First-principles data

1. triclinic Ba3B6Ge2O16 (P-1): PBEsol volume per atom 11.9 A^3/atom; vs lab value: volume 11.74 Å³/atom (293 K, diffraction)
2. monoclinic SnHfPb4Sb2O13 (Cm): SevenNet-l3i5 (machine-learned potential) volume per atom 14.8 A^3/atom
3. cubic PbCdNa2 (F-43m): WC volume per atom 24.9 A^3/atom; vs lab value: volume 25.22 Å³/atom (diffraction)
4. Li2Au3Sn (C2/m): PBE volume per atom 17.8 A^3/atom
5. tetragonal SnPbCs2BrCl5 (P4/mmm): PET-OMAD-S (machine-learned potential) volume per atom 35.2 A^3/atom
6. CSi2 (Fddd): PBEsol volume per atom 12.9 A^3/atom
7. trigonal GaInAsSb (P3m1): PBEsol volume per atom 28.5 A^3/atom
8. trigonal AlIn2Sb3 (P3m1): PET-OMat-S (machine-learned potential) volume per atom 34.3 A^3/atom
9. hexagonal NiRuSi (P-62m): r²SCAN volume per atom 12.2 A^3/atom
10. orthorhombic Sn2ZrHfO8 (Pmm2): r²SCAN volume per atom 20.5 A^3/atom
11. orthorhombic GeAsSe (Pnna): PBE+D3(BJ) volume per atom 25.0 A^3/atom; vs lab value: volume 24.94 Å³/atom (diffraction)
12. cubic PbGe (F-43m): PBE volume per atom 33.4 A^3/atom
13. monoclinic ZrTiO4 (zirconium titanate) (P2/c): SevenNet-l3i5 (machine-learned potential) volume per atom 13.3 A^3/atom
14. tetragonal CdCsI2Br (P4/mmm): r²SCAN volume per atom 39.8 A^3/atom
15. cubic Bi2Ge2O7 (Fd-3m): PBE volume per atom 12.4 A^3/atom
16. orthorhombic ZnMgGeO4 (Imma): SevenNet-0 (machine-learned potential) volume per atom 10.6 A^3/atom
17. tetragonal ScTlF4 (P4/mmm): PBEsol volume per atom 17.6 A^3/atom
18. cubic RuNbBa2O6 (Fm-3m): PBE volume per atom 13.5 A^3/atom
19. rock-salt LaTe (Fm-3m): r²SCAN volume per atom 34.1 A^3/atom; vs lab value: volume 33.11 Å³/atom (diffraction)
20. cubic CdAg2Li (Fm-3m): PBE volume per atom 18.1 A^3/atom
21. monoclinic CdHg2Te3 (C2): PBE volume per atom 33.3 A^3/atom
22. tetragonal MoTa3 (P4/mmm): LDA volume per atom 16.5 A^3/atom
23. orthorhombic Nb3TaO8 (Cmmm): PBEsol volume per atom 11.6 A^3/atom
24. tetragonal AlCoAg (I4mm): r²SCAN volume per atom 13.6 A^3/atom
25. FeCo3 (C2/c): MACE-MPA-0 (machine-learned potential) volume per atom 11.2 A^3/atom
26. D023 ZrAl3 (I4/mmm): PET-OMAD-S (machine-learned potential) volume per atom 17.0 A^3/atom; vs lab value: volume 17.28 Å³/atom (diffraction)
27. cubic PdTe2 (palladium ditelluride) (Pa-3): PBEsol volume per atom 23.7 A^3/atom; vs lab value: PdTe2 (P-3m1): volume 23.90 Å³/atom (113 K, diffraction)
28. InAlAs2 (P3m1): MACE-MPA-0+D3(BJ) (machine-learned potential) volume per atom 25.5 A^3/atom
29. cubic BZO: PBEsol volume per atom 14.6 A^3/atom; vs lab value: volume 14.73 Å³/atom (diffraction)
30. monoclinic GeSnO4 (C2): PBEsol volume per atom 20.0 A^3/atom
31. alpha-germanium: PBE volume per atom 24.0 A^3/atom; vs lab value: volume 22.64 Å³/atom (298 K, diffraction)
32. orthorhombic Sn2SiGeO8 (Immm): r²SCAN volume per atom 10.3 A^3/atom